Calculated properties

## cubic KBaP (space group F-43m)
DFT-r2SCAN results
formation energy: -0.88 eV per atom

## orthorhombic Ga3AlNSb3 (space group Pmm2)
PET-OMat-S (machine-learned potential) results
lowest q = 0 optical phonon frequency ν_opt (minus sign if imaginary): -42.51 1/cm

## tetragonal CeNiSi (space group I41md)
HISS results
density of states N(E) averaged over approximately EF ± 0.2 eV: 0.600 states/eV per atom

## monoclinic Li2Au2SeS (space group C2/m), (010) biaxial strain, ε = +1%
PBEsol+D3(BJ) results
calculated band-gap energy: 1.09 eV

## tetragonal PbTaNO2 (space group P4mm)
WC results
hole effective mass (harmonic mean over directions): 0.322 m0

## monoclinic BaNb3O8 (space group P21/m), lattice parameters set to BaV3O8 values
DFT-PBEsol results
density of states N(E) averaged over approximately EF ± 0.4 eV: 0.280 states/eV per atom

## tetragonal FePt2Rh (space group I-4m2)
DFT-HSE06 results
remark: doubtful: it includes the strain energy of another functional's geometry
formation energy: -0.35 eV per atom

## tetragonal Rb2SI4 (space group I4/mmm)
DFT-HSE06 results
calculated band-gap energy: 2.55 eV

## TiTa2NbS8 (space group P2/m)
rVV10 results
B0: 47 GPa

## NiAs-type MgTe, +2% uniaxial deformation along [11-20]
DFT-r2SCAN results
calculated min. direct gap: 2.563 eV
experiment: unstrained MgTe (F-43m): band gap = 3.5 eV (quoted in the Experimental column of Table 1)

## tetragonal Ca4Zr3O10 (space group I4/mmm)
DFT-r2SCAN results
hole effective mass (harmonic mean over directions): 1.424 m0

## chalcopyrite CuAlSe2 (space group I-42d)
DFT-PBEsol results
cell volume per atom: 21.4 Å³/atom
experiment: volume = 21.54 Å³/atom (diffraction)

## tetragonal Cs2CdF4 (space group I4/mmm), lattice parameters set to Cs2MnF4 values
MACE-MPA-0 (machine-learned potential) results
Hill-averaged shear modulus GH: 15.87 GPa
Hill Young's modulus EH: 42.27 GPa
elastic stiffness constant C11: 81.92 GPa
elastic stiffness constant C12: 26.03 GPa
elastic stiffness constant C13: 25.74 GPa
elastic stiffness constant C33: 61.20 GPa

## rhombohedral CdWF6 (space group R-3)
PET-OMat-S (machine-learned potential) results
cell volume per atom: 26.6 Å³/atom

## orthorhombic Ag3CuRu2 (space group Amm2)
SevenNet-l3i5 (machine-learned potential) results
cell volume per atom: 15.6 Å³/atom

## cubic Zr6PtSn (space group Pm-3)
DFT-r2SCAN results
B0: 119 GPa